Calculated properties

filled skutterudite Ru4LaSb12, +1.5% strain along the [001] axis, no transverse cell relaxation; r²SCAN; mean distance to the closest neighbouring atom: 2.688 Å; minimum distance from La to its nearest neighbors: 3.507 Å; longest La–neighbour distance in the first coordination sphere: 3.560 Å
Ni5Pt2Co (I4/mmm, no. 139), +1.5% strain along the [001] axis, no transverse cell relaxation; LDA; electronic density of states near the Fermi level (within about 0.2 eV): 1.467 states/eV per atom; spin polarisation in the vicinity of the Fermi level: -64.36 %; max. atomic spin moment ms: 1.823 μB
zinc polonide (ZnPo) (P63mc, no. 186), ε_biax = +2% in the (0001) plane; r2SCAN+SOC; V/N: 33.0 Å3/atom; vs experimental value: unstrained ZnPo (F-43m): volume 31.39 Å³/atom (diffraction)
Sn6AgPd (R-3, no. 148); HSE; theoretical Eg: 0.00 eV